Calculated properties

According to r2SCAN, Zr2PdMn3Al2 (P3m1) (spins ferromagnetic) has a net spin moment of 1.26 μ_B/atom.
At the r2SCAN+rVV10 level, ZrPtSe3Te (Pm, No. 6) shows a N(E) within ~0.2 eV of E_F of 0.123 states/eV per atom.
According to PBEsol, Ni2MgO3 (Cmmm, No. 65) (remark: without LO-TO splitting) has a top zone-centre optical mode of 713 cm⁻¹.
At the AM05 level, SnCdPb2Te4 (Cccm, No. 66) (remark: doubtful: it includes the strain energy of another functional's geometry) shows a ΔE_f of -0.33 eV atom⁻¹.
According to LDA, NiPtCoMn3 (P4mm, No. 99) has a N(E) within ~0.2 eV of E_F of 0.784 states/eV per atom, a spin polarisation near the Fermi level of 13.56 % and a largest on-site spin moment of 3.628 Bohr magnetons.
At the PBEsol+DMFT level, Al5CoPt4 (P4/mmm, No. 123) (sheared by +4.5% between the [001] and [100] axes) shows a maximum long-time d-shell magnetic moment in the paramagnetic phase of 0.395 Bohr magnetons, an instantaneous d-shell moment (maximum over sites) of 1.348 Bohr magnetons and a quasiparticle mass enhancement factor m*/m_b of 1.300.
According to WC, PtRhScMg (F-43m, No. 216) has a ΔE_f of -0.95 eV atom⁻¹.
According to WC, NiPtFe2N (P4/mmm, No. 123) (at 10 gigapascals) has a N(E) within ~0.2 eV of E_F of 0.769 states/eV per atom, a spin polarisation near the Fermi level of -68.39 % and a largest on-site spin moment of 2.592 Bohr magnetons.
According to r2SCAN, InGa5Te3Se3 (Cm) (+0.5% biaxial strain in the (001) plane) has a computed band gap E_g of 1.33 eV.
At the PET-OMat-S (machine-learned potential) level, CuMnWReTa4 (Pmm2, No. 25) shows a Hill-averaged shear modulus G_H of 87.41 GPa, a Young's modulus (Voigt–Reuss–Hill average) of 232.6 GPa, a ν_H of 0.330, a speed of sound (longitudinal, polycrystalline) of 4.661 km s⁻¹, a shear sound speed (polycrystalline) of 2.345 km s⁻¹ and an elastic Debye temperature θ_D of 311.8 K.
According to r2SCAN, Ge-III (+1% biaxial strain parallel to (001), zero out-of-plane strain) has a direction-averaged hole mass m_h (harmonic mean) of 0.293 m_e. In experiments on unstrained Ge (Fd-3m), the hole mass is 0.28 m_e (298 K).
According to optB88-vdW, RuO4 (C2/c) (-2% biaxial strain in the (001) plane) has a computed direct band gap of 2.358 eV.
At the r2SCAN level, Mo5Nb2 (C2/m, No. 12) ((001) in-plane biaxial strain of +1.5%) shows a cell length a of 10.26 Å, a b of 3.238 Å, a c of 7.040 Å, a calculated density of 9.545 g cm⁻³, an average nearest-neighbour interatomic distance of 2.742 Å and a shortest Mo nearest-neighbour distance of 2.735 Å.
According to r2SCAN, Cu5Ag5Sn2 (Pmmm) has a volume per atom of 15.7 Å3/atom.
According to PBEsol, Pb5MgSe6 (R32, No. 155) has a ΔE_f of -0.51 eV atom⁻¹.
At the r2SCAN level, GaMnPt2 (Fm-3m, No. 225) (using the Ni2MnGa cell parameters) shows a net spin moment of 1.03 μ_B/atom.
According to PET-OMAD-S (machine-learned potential), Sn2Ge2SeTe3 (I4/mmm, No. 139) (remark: without LO-TO splitting) has a top zone-centre optical mode of 121 cm⁻¹.
According to r2SCAN+rVV10, Bi2Y2Te3S3 (Pm) has a ΔE_f of -1.15 eV atom⁻¹.
According to MACE-MPA-0 (machine-learned potential), ordered Hf0.625Zr0.375N (P2/m, No. 10) ((001) in-plane biaxial strain of -0.75%) has a volume per atom of 11.8 Å3/atom.
According to r2SCAN+D3(BJ), NbSn2S6 (R-3) has a calculated density of 4.284 g cm⁻³, an average nearest-neighbour interatomic distance of 2.506 Å, a cell length a of 6.341 Å, a c of 17.45 Å and an average distance from the Nb site to its 6 nearest neighbors of 2.483 Å.
According to r2SCAN, W2S3 (P2_1/m, No. 11) ((001) in-plane biaxial strain of +0.5%) has a volume per atom of 16.8 Å3/atom.
At the r2SCAN level, Mn4Pt7 (P-1, No. 2) (remark: not the ground state) shows a net spin moment of 1.65 μ_B/atom.
At the WC level, Sc3GaN3As (P3m1, No. 156) shows a volume per atom of 16.0 Å3/atom.
According to LDA, C2H4P4 (Cc, No. 9) (remark: doubtful: it includes the strain energy of another functional's geometry) has a ΔE_f of 0.15 eV atom⁻¹.
At the PBEsol level, Mo5V3 (P4/mmm, No. 123) shows a reflectance (589 nm) of 57.33 % and a real refractive index (193 nm) of 0.830.
According to LDA, ordered GaSe0.5S0.5 (P2_1/m, No. 11) has a computed band gap E_g of 1.04 eV.
According to revTPSS, ordered Cd0.25Hg0.75S (P-43m, No. 215) (remark: doubtful: it includes the strain energy of another functional's geometry) has a ΔE_f of -0.20 eV atom⁻¹.
At the r2SCAN level, Pt2Co3Nb3 (Pmm2, No. 25) (using the Mo3Co3Pt2 cell parameters) shows a net spin moment of 0.62 μ_B/atom.
At the PBEsol level, CaHfN2 (I41/amd) shows a ΔE_f of -1.59 eV atom⁻¹.
At the PBEsol level, CdBa2S3 (Pnma, No. 62) shows a volume per atom of 27.3 Å3/atom. In the lab, it shows a volume of 27.77 Å³/atom (diffraction).
According to PBEsol, GaFe6Ta (P4/mmm, No. 123) has a cell length a of 3.550 Å, a c of 7.592 Å, a calculated density of 10.16 g cm⁻³ and an average nearest-neighbour interatomic distance of 2.510 Å.
According to LDA, TlMoOCl4 (C2, No. 5) (uniaxially strained by +3% along [001]) has a largest on-site spin moment of 0.334 Bohr magnetons.